B20 MnSi (P213) | PBEsol | density of states within about 0.2 eV of the Fermi level 0.735 states/eV per atom | spin polarisation near the Fermi level -25.69 % | largest spin moment on one atom 0.818 μB [expt.: ordered moment = 0.4 μB (B20, for Mn, approximate, low-temperature helical phase)]
rock salt sodium hydride | PBEsol | mean electronic relative permittivity 3.245 | long-wavelength refractive index (mean over directions) 1.801 | birefringence (extraordinary less ordinary index) 0.000 [expt.: refractive index = 1.47 (B1, at 589 nm)]
TcLiAgCl6 (No. 146), substitutional zinc on the lithium site, 1 of 4 replaced | PBE (remark: doubtful) | density of states within about 0.4 eV of the Fermi level 0.808 states/eV per atom
Zr2Hf2N3 (No. 160) | PET-MAD-S 1.6 (machine-learned potential) | volume 13.6 Å³/atom
(001) NbZrP surface (No. 62), 8.2 Å slab | PBEsol | theoretical band gap 0.00 eV
ordered SnS1.25Se0.75 (No. 6), ultrathin sheet, layer count 2 | PBE+D3(BJ) (remark: doubtful) | electron affinity 5.20 eV
AlInCTe (No. 160) | PBEsol | lattice constant a 3.576 Å | lattice constant c 21.87 Å
wurtzite gallium monophosphide (No. 186) | GW (G0W0 from PBEsol) | theoretical band gap 1.97 eV [expt.: GaP (P63mc): band gap = 2.19 eV (nanostructure, film, 10 K, photoluminescence excitation)]
zirconium pentatelluride (No. 63) | PBE+D3(BJ) | lattice constant a 3.964 Å | lattice constant b 14.28 Å | lattice constant c 13.51 Å | density 6.336 g/cm³ | mean distance to the nearest neighbour 2.888 Å | mean spacing of the layers 7.137 Å [expt.: a = 3.987, b = 14.53, c = 13.724 Å (on the paper's own axes), density = 6.102 g/cm³ (X-ray lattice constants)]
Al2AsP (P21/m) | LAK | theoretical band gap 0.96 eV
(010) BiSrBa surface (No. 44), 10.6 Å slab | PBEsol (remark: doubtful) | work function 2.36 eV
TiKS2 (No. 166) | PBE | lattice constant a 3.657 Å | lattice constant c 21.85 Å | density 2.974 g/cm³ | mean distance to the nearest neighbour 2.664 Å | shortest distance between two atoms 2.520 Å
Sr2Ca2AsPBr2 (I4/mmm) | PBE | volume 29.4 Å³/atom
(100) GeSi2N4 surface (No. 11), 13.5 Å slab | LDA | ionization potential 7.37 eV
AuBe5-type Cu5Lu, substitutional zinc on the copper site (6-fold site), 1 of 20 replaced | PBEsol (remark: doubtful: it includes the strain energy of another functional's geometry) | substitution energy -0.24 eV
(0001) beta-trigermanium tetranitride surface (No. 176), 7.8 Å slab | PBE+D3 | ionization potential 5.73 eV
Ru5CoLu2B4 (No. 65) | PBEsol | density 10.75 g/cm³ | mean distance to the nearest neighbour 2.267 Å | lattice constant a 5.436 Å | lattice constant b 9.142 Å | lattice constant c 5.952 Å | mean distance from Co to its 4 nearest neighbours 2.099 Å
(11-20) GeSi2 surface (No. 164), 7.8-Å-thick slab passivated with hydrogen | HSE06@PBE | electron affinity 3.21 eV
ordered Cd0.25Zn0.75O (No. 160), substitutional nitrogen on the oxygen site (site 4 of 4), 6.25% N doping | PBE | theoretical gap between filled and empty levels 0.000 eV
w-BN (P63mc), (10-10) surface, 13.2 Å film | PET-OMat-S (machine-learned potential) | surface energy 2.04 J/m2
(100) ordered Hf0.5Ti0.5Si surface (No. 31), 7.4 Å slab | rSCAN | work function 3.85 eV
(010) W3VTa2 surface (No. 65), 9.0 Å slab | PBEsol | density of states within about 0.2 eV of the Fermi level 0.782 states/eV per atom
InGaN2 (Cm) | PBEsol | energy of mixing from InN and GaN in the P63mc structure 20.64 meV/atom
In6As5P (Cm) | PBE | mean distance from In to its 4 nearest neighbours 2.663 Å